crystal  space group  system  theory  remark  result  expt.
D8m V5Si3  -  -  r2SCAN meta-GGA  -  ΔH_f -0.62 eV per atom  formation enthalpy -94 kcal/mol (298 K)
Cu2 K2 S4 Ti1  P4_2/mcm, tetragonal  -  HSE06 hybrid DFT  -  theoretical smallest valence-to-conduction band separation at the same k-point 2.80 eV  band gap 2.04 eV (optical absorption)
F1 Li7 N2  R-3m, rhombohedral  -  r2SCAN meta-GGA  -  atomic volume 8.6 Å³/atom  -
Cl4 Cs2 Mo1  P4/mmm, tetragonal  -  r²SCAN+U+rVV10  -  theoretical density 3.20 g/cc; decomposition energy (negative if stable) 94 meV/atom  -
B2 Nb2 W1  Cmmm, orthorhombic  -  r2SCAN meta-GGA  -  magnetization M 0.00 Bohr magnetons per atom  -
Ag1 O3 Ta1  Pnma, orthorhombic  -  r2SCAN meta-GGA  -  theoretical smallest valence-to-conduction band separation at the same k-point 2.34 eV  -
Al1 Co2 Pr2  C2/c, monoclinic  -  GGA-PBE  -  theoretical density 6.95 g/cc; decomposition energy (negative if stable) 50 meV/atom; total DOS at the Fermi energy 0.87 per eV per atom  -
Hf4 O5 S3  R3, rhombohedral  -  HSE06 hybrid DFT  -  theoretical smallest valence-to-conduction band separation at the same k-point 4.64 eV  -
Pd1 S2  C2/m, monoclinic  -  r²SCAN+rVV10  -  theoretical band gap 0.00 eV  Pd1 S2 (Pbca): band gap 0.7 eV
BaFeO3  P-3m1  -  HSE06 hybrid DFT  -  HSE06 band gap 2.21 eV  -
Sb4 Zr5  P6_3/mcm, hexagonal  -  PET-MAD, harmonic (on a structure that the potential relaxed and DFT didn't)  -  MLIP-predicted lowest ω_opt(Γ) (< 0 if imaginary) 61 cm⁻¹; highest Γ-point phonon frequency without LO-TO splitting (machine-learning potential) 246 cm⁻¹; lowest cell-doubling zone-boundary phonon frequency (MLIP, imaginary modes shown as negative) 44 cm⁻¹; frequency of the most unstable phonon mode with a machine-learned interatomic potential (negative, or 0 if all modes are stable) 0 cm⁻¹; upper limit of the phonon spectrum predicted by an ML potential 246 cm⁻¹; average phonon frequency from a machine-learning interatomic potential 133 cm⁻¹  -
Cl1 Pt1 Se1  C2/m, monoclinic  -  r²SCAN+rVV10  -  ΔH_f -0.47 eV per atom  -
Ru1 Sb2 Zr5  I4/mcm, tetragonal  -  r2SCAN meta-GGA  -  magnetization M 0.00 Bohr magnetons per atom  -
Mg5O4F2  P-3m1  -  vdW-DF3-opt2  -  ΔH_f -3.10 eV per atom  -
Ag1 P3 Sr2 Zn2  P-3m1, trigonal  -  r2SCAN meta-GGA  -  theoretical density 4.83 g/cc; decomposition energy (negative if stable) 31 meV/atom; crystal binding energy relative to isolated atoms 3.27 eV per atom; total DOS at the Fermi energy 0.03 per eV per atom  -
Cu2 Re1 Ti2  I4/mmm, tetragonal  -  r2SCAN meta-GGA  -  magnetization M 0.00 Bohr magnetons per atom  -
Mn1 O4 Rb1 Ti1  P2_1/m, monoclinic  -  r²SCAN+U+rVV10  -  ΔH_f -2.58 eV per atom  -
K1 Mn1 O5 Y2  Immm, orthorhombic  -  r²SCAN+U  -  atomic volume 13.5 Å³/atom  -
ordered AuTe0.5S0.5  Pmn2_1, orthorhombic  -  DD-r²SCANH with spin-orbit coupling  -  difference between the lowest direct and fundamental band gaps (E_dir − E_g) in DD-r2SCANH 0.48 eV  -
RbCuFeF7  Pc  element: Cu  PBEsol+U+V (U and V by linear response)  -  maximum atomic moment m_max within PBEsol+U+V 3.91 Bohr magnetons  -
Cl3 Cr2 Cs1 F3  P-1, triclinic  -  r²SCAN+U+rVV10  -  ΔH_f -2.29 eV per atom  -
NbReO6  P21/m  -  r2SCAN meta-GGA  -  theoretical band gap 2.88 eV  -
chalcopyrite ZnSiAs2  I-42d, tetragonal  -  r²SCAN with spin-orbit coupling  -  energy separation between the valence-band maximum and the split-off band in r2SCAN 0.284 eV; r2SCAN spin splitting at the valence band maximum 4 meV; Rashba parameter at the VBM (r2SCAN) 0.23 eV Å; fraction of the valence-band-edge spin texture along a single axis (r2SCAN) 50 %; overall weight of one spin axis in the VB-edge spin texture with the r2SCAN meta-GGA 50 %  -
I1 Te2  Pmmm, orthorhombic  -  r²SCAN+rVV10  -  ΔH_f 0.04 eV per atom  -
B2 Cr1 Ta2  P4/mbm, tetragonal  -  r2SCAN meta-GGA  -  B_0 296 GPa  -
Be12 Te3 Ti4 Zr5  P-62m, hexagonal  -  r2SCAN meta-GGA  -  maximum magnetic moment on an individual atom 0.54 Bohr magnetons; magnetisation μ_0M 0.00 T; abs(P(E_F)) 0.0 %; magnetic energy difference ΔE = E_other − E_FM (lowest-energy other order) -13 meV per magnetic atom  -
cubic Pb2CdWO6  -  -  HSE06 hybrid DFT  -  theoretical band gap 3.60 eV  -
Br1 F3  Cmc2_1, orthorhombic  -  r2SCAN meta-GGA  -  theoretical density 3.55 g/cc; decomposition energy (negative if stable) -27 meV/atom; crystal binding energy relative to isolated atoms 1.91 eV per atom  -
Mg2MnCu3  R-3m  -  r2SCAN meta-GGA  -  atomic volume 15.0 Å³/atom  -
Cu1 O3 V1  I4/mmm, tetragonal  -  r²SCAN+U  -  ΔH_f -1.69 eV per atom  -
Cu1 Ir3 Tm2  Cm, monoclinic  -  r2SCAN meta-GGA  4f moments left out  magnetization M 0.00 Bohr magnetons per atom  -
Na2 O3 S1  P-3, trigonal  compare: mixture  GGA-PBE  -  PBE-optimized volume 13.81 Å³/atom; formation energy ΔE_f at the Perdew–Burke–Ernzerhof level -1.658 eV per atom  volume 13.10 Å³/atom (diffraction), formation enthalpy -260.6 kcal/mol (hexagonal)